LiGaS₂ (Pmn2₁) / HSE06@PBE / calculated energy gap: 2.57 eV; vs measured: LiGaS2 (Pna21): band gap = 3.93 eV (300 K, optical absorption)
(0001) CrSn₂ surface (P6₂22), film thickness 9.9 Å / PET-OMat-S (machine-learned potential) / E_surf: 0.35 J m⁻²
NbMn₂Al (Fm3̄m), neutral missing niobium atom (v(Nb)), 32-atom supercell, referenced to the pure elements / PBE / formation energy: 2.88 eV
CoNiAl₂ (P4/mmm) / EAM (force field) / volume per atom: 11.6 A^3/atom
K2NaAlF6 (Fm-3m), neutral F vacancy, 40-atom cell / PBE+D3 / net spin magnetic moment per cell: 1 μ_B / maximum spin magnetic moment on a single atom: 0.106 μ_B
(112̄0) PbMgSeTe surface (R3m), film thickness 8.5 Å / HSE06 / E_vac − E_CBM: 3.33 eV
KPbP (Imma) / LDA / highest phonon frequency at q = 0 for the cell used in the calculation: 166.5 cm-1
Ga₃AlP₂Sb₂ (Cm), selenium at the antimony position (Se(Sb)) (next to 2 Al and 2 Ga), substituted fraction x = 1/8 / r2SCAN (remark: doubtful) / energy of substitution: -0.52 eV